First-principles data

## YCuSi [P-6m2, hexagonal]
PBEsol results
electrical resistivity at 300 K: 31.4 micro-ohm cm

## LaSeF [R-3m, rhombohedral]
r2SCAN results
conduction-band effective mass: 0.89 m0

## WPtNi [I4mm, tetragonal]
PBEsol results
DOS within ~0.2 eV of E_F: 0.890 states/eV per atom
average Fermi velocity: 3.663 10⁵ m/s
shear modulus (VRH average): 125.0 GPa
polycrystalline Young's modulus (Hill): 326.5 GPa
C11: 491.6 GPa
C12: 159.9 GPa

## ZrInAl₂ [P4/mmm, tetragonal]
PBEsol results
remark: without LO-TO splitting
top zone-centre optical mode: 293 cm^-1

## inverse Heusler Fe₂CoSi [F-43m, cubic]
BEEF-vdW results
lowest q = 0 optical phonon frequency ν_opt (minus sign if imaginary): 255.7 cm^-1

## IrPtGe [P-62m]
TM results
E_f: -0.20 eV/atom

## Sn₃Si₂ [Imm2, orthorhombic], uniaxial strain ∥ [010]: -0.5%
PBEsol results
lowest q = 0 optical phonon frequency ν_opt (minus sign if imaginary): 34.96 cm^-1

## BaZnO₂ [P3₁21, trigonal], uniaxial strain ∥ [0001]: -3.6%
rigid-ion Morse (force field) results
energy relative to the unstrained structure: 4.026 meV per atom
uniaxial stress (tension positive): -2.050 GPa

## HfNiSi₄ [R-3m, rhombohedral], lattice parameters set to TiNiSi₄ values
PBEsol results
unscreened plasma energy averaged over polarisation directions: 3.404 eV
⟨ρλ⟩ (orientational average): 22.96 10⁻¹⁶ Ω m²
basal-plane ρλ: 26.93 10⁻¹⁶ Ω m²

## PdSe₂ [Pbca, orthorhombic], uniaxial strain ∥ [100]: -2%
optB86b-vdW results
energy relative to the unstrained structure: 1.259 meV per atom
uniaxial stress (tension positive): -1.186 GPa

## InAl3P3As [P3m1], on the lattice of InGa3P3As
HISS results
calculated bandgap: 2.41 eV

## CsRbTe₂ [Pmc2₁, orthorhombic], (001) in-plane biaxial strain of +2%, no out-of-plane cell relaxation
PET-OMat-S+D3(BJ) (machine-learned potential) results
lowest q = 0 optical phonon frequency ν_opt (minus sign if imaginary): 27.03 cm^-1

## KRb₃Pd₂H₄ [Amm2, orthorhombic]
MACE-MPA-0 (machine-learned potential) results
lowest q = 0 optical phonon frequency ν_opt (minus sign if imaginary): 42.90 cm^-1

## Fr₂KAsH₂F₄ [I4/mmm, tetragonal]
DD-r2SCANH+SOC results
calculated E_g (direct): 4.608 eV

## B2 VRu [Pm-3m]
PET-OMat-S (machine-learned potential) results
E_f: -0.22 eV/atom

## Al6P3AsSb2 [P3m1], +1% uniaxial strain along [0001]
PBEsol results
remark: without LO-TO splitting
top zone-centre optical mode: 423 cm^-1

## RbCl [P6₃/mmc, hexagonal]
PET-OMAD-S (machine-learned potential) results
volume per atom: 34.9 Å^3/atom
observed: RbCl (Fm-3m): volume 35.63 Å³/atom (diffraction)

## KAgTe [P6₃/mmc, hexagonal]
WC results
conduction-band effective mass: 0.06 m0

## Ba₂ScAlO₅ [Imma, orthorhombic]
r2SCAN results
volume per atom: 14.9 Å^3/atom

## MgHgZn2Te4 [P-4m2]
PBEsol+D3 results
conduction-band effective mass: 0.09 m0

## Rb₂K₃AgO₂Te [Pmm2, orthorhombic], biaxially strained by +3% in the (100) plane
r2SCAN results
remark: without LO-TO splitting
top zone-centre optical mode: 507 cm^-1

## RhPt₅ [C2/m, monoclinic]
r2SCAN results
lowest q = 0 optical phonon frequency ν_opt (minus sign if imaginary): 65.81 cm^-1

## WAl₂ [Cmcm, orthorhombic]
MN12-L results
DOS within ~0.2 eV of E_F: 0.240 states/eV per atom

## IrWO₅ [Amm2, orthorhombic]
TPSS results
remark: doubtful: it includes the strain energy of another functional's geometry
E_f: -1.32 eV/atom

## Cs3Bi2Br9 [P-3m1], -3% biaxial strain in the (0001) plane
GLLB-SC results
calculated bandgap: 4.32 eV
observed: Cs3Bi2Br9 (P-3m1): band gap 2.59 eV (undoped)

## HfMn2S6 [P-3m1]
r2SCAN+rVV10 results
volume per atom: 19.6 Å^3/atom

## YAgOS [R-3m, rhombohedral], lattice parameters set to YAgOSe values
r2SCAN results
lowest q = 0 optical phonon frequency ν_opt (minus sign if imaginary): 63.66 cm^-1

## BaAu₂GeTe₄ [I222, orthorhombic]
PBEsol results
remark: doubtful: it relaxed to a cell whose proportions differ from the given one's by over 8%
E_f: -0.46 eV/atom

## Zr₃C₂ [C2/m, monoclinic]
PBEsol results
remark: without LO-TO splitting
top zone-centre optical mode: 604 cm^-1

## CdHg₂Zn₃Se₆ [P3m1, trigonal]
PET-MAD-S 1.6+D3(BJ) (machine-learned potential) results
bulk modulus: 55 GPa

## trirutile NiTa₂O₆
r2SCAN+rVV10 results
total magnetic moment per atom: 0.22 μB per atom

## Al₅N₂As₃ [R3m, rhombohedral], at 3 gigapascals
PBEsol results
DOS within ~0.2 eV of E_F: 0.104 states/eV per atom